Q: What does HSE give for FeCs2F6 [P-3m1] (spins alternating (10-11) planes)?
A: The calculated electronic band gap is 2.1 eV.

Task: estimate the GGA-PBEsol result for Ni4B [R-3m].
Answer: magnetic moment per atom 0.1 μB/atom

Q: What does HSE06+D3(BJ) give for TiO3 [Cmcm]?
A: The calculated electronic band gap is 4.0 eV.

Task: estimate the MS-PBEl result for IrCo2TiSi5 [P3m1] (+1% biaxial strain in the (0001) plane).
Answer: atomic volume 14 Å³ per atom

Q: What does GGA-PBEsol give for chromic chloride (CrCl3) [Pm-3m]?
A: The magnetic moment per atom is 0.8 μB/atom.
In the lab, CrCl3 (rhombohedral low-temperature phase, R-3) shows a saturation moment per atom of 0.75 μB (in a saturating field, 2 K, magnetization).

Q: What does AM05 give for TiIr [P4/mmm] (-0.8% uniaxial strain along [110])?
A: The average DOS within approximately ±0.2 eV of the Fermi level is 0.989 states/eV per atom and the average vF is 4.247 10⁵ m/s.

Q: What does SevenNet-l3i5+D3(BJ) (machine-learned potential) give for Cu2Mg2Ba3Sb4 [P-3m1]?
A: The formation enthalpy is -0.7 eV atom⁻¹.

Task: estimate the LDA result for carbon diselenide (CSe2) [P-3m1].
Answer: average DOS within approximately ±0.2 eV of the Fermi level 0.548 states/eV per atom, average vF 6.304 10⁵ m/s and ΔE relative to Pnma 466.2 meV atom⁻¹

Task: estimate the GGA-PBEsol result for AlTiBr6 [R-3].
Answer: polycrystalline transverse sound velocity 2.337 km/s and Debye temperature from elastic constants 262.1 K

Q: What does LDA give for ZrSrTeO6 [P312] (remark: doubtful: it includes the strain energy of another functional's geometry)?
A: The formation enthalpy is -2.6 eV atom⁻¹.

Q: What does HSE give for Ni2B3 [P63/mmc]?
A: The incompressibility is 247 GPa.

Q: What does GGA-PBEsol give for AlCu3Pt [Imm2]?
A: The atomic volume is 13 Å³ per atom.

Task: estimate the MACE-MPA-0 (machine-learned potential) result for FeGa2 [P4/mmm] (remark: not the ground state).
Answer: incompressibility 115 GPa

Task: estimate the SevenNet-0 (machine-learned potential) result for IrAg2BaF8 [P2/m] (+1.5% biaxial strain in the (100) plane).
Answer: strain energy 1.445 meV atom⁻¹ and ⟨σ∥⟩ (tension positive) 0.900 GPa

Q: What does r²SCAN give for manganese ditelluride (MnTe2) [Fd-3m]?
A: The magnetic moment per atom is 1.0 μB/atom.

Q: What does r²SCAN give for SrGeF [R-3m]?
A: The incompressibility is 62 GPa.